First-principles data

Ti3S2Se4 (P3m1), -0.5% biaxial strain in the (0001) plane
functional: PBEsol+DMFT
calculated band gap Eg: 0.00 eV

TlTeS (P1), +2.25% biaxial strain parallel to (001), zero out-of-plane strain
functional: HSE06 hybrid DFT
calculated band gap Eg: 1.78 eV

BeMn3Te4 (P3m1)
functional: HSE06 hybrid DFT
remark: not the ground state
calculated band gap Eg: 1.62 eV

ReAlSn (I4mm)
functional: r2SCANh
calculated band gap Eg: 1.01 eV

SrMgAu2Zn2 (P-3m1)
functional: HISS
calculated band gap Eg: 0.00 eV

HfNiP (P-6m2)
functional: WC
calculated band gap Eg: 0.00 eV

PbSnSSe (R3m), +2.4% biaxial strain in the (0001) plane, other dimensions held
functional: PBE0-1/3
remark: doubtful: the cells may differ in a second way, such as a distortion that only some of them made, so their differences needn't come from the stated change
calculated band gap Eg: 1.61 eV

Cu2ZnSnS4 (I-4)
functional: HSE06 hybrid DFT
calculated band gap Eg: 1.31 eV

TaNiCo (P63/mmc)
functional: DFT (PBEsol)
calculated band gap Eg: 0.00 eV

MgZnO2 (C2/m), -3% uniaxial strain along [010]
functional: HSE06 hybrid DFT
calculated band gap Eg: 4.02 eV
measured: MgZnO2 (alloy, P63mc): band gap = 4.5 eV (film)

fluorite-type strontium dichloride (Fm-3m), biaxially strained by -1.2% in the (111) plane
functional: GW (G0W0 from LDA)
calculated band gap Eg: 7.60 eV
measured: unstrained SrCl2 (Fm-3m): band gap = 7.5 eV

NbMoSeTe3 (P3m1), biaxially strained by +1.5% in the (0001) plane
functional: N12-SX
calculated band gap Eg: 0.00 eV

VRhSb (F-43m), P = 5 GPa
functional: HSE06 hybrid DFT
calculated band gap Eg: 0.00 eV

BeZn2O3 (Imm2)
functional: PBE0
calculated band gap Eg: 4.26 eV

Cd2C (Fm-3m)
functional: HISS
calculated band gap Eg: 0.00 eV

HfZrCo2Zn (Imm2)
functional: HSE12s
calculated band gap Eg: 0.00 eV

Ag2CaSrCl6 (R3)
functional: HSE06 hybrid DFT
calculated band gap Eg: 4.09 eV

KCu3SSe (P3m1)
functional: HSE03
calculated band gap Eg: 2.29 eV

Li2InGaSe4 (I-4)
functional: DFT (PBEsol)
calculated band gap Eg: 1.85 eV

SiGe7 (P-4m2), P = 8 GPa
functional: DD-RSH-CAM
calculated band gap Eg: 0.72 eV

Li2TlAsSe4 (I-42m), at the lattice parameters of Li2TlAsS4
functional: r2SCAN+rVV10
calculated band gap Eg: 0.64 eV

TiTaNb4N6 (P-6m2)
functional: HSE06 hybrid DFT
calculated band gap Eg: 0.00 eV

BaAgSeF (P4/nmm), [100] axis strained uniaxially by +2%
functional: GLLB-SC
calculated band gap Eg: 2.56 eV

TiZnGe (P-6m2)
functional: DFT-LDA
calculated band gap Eg: 0.00 eV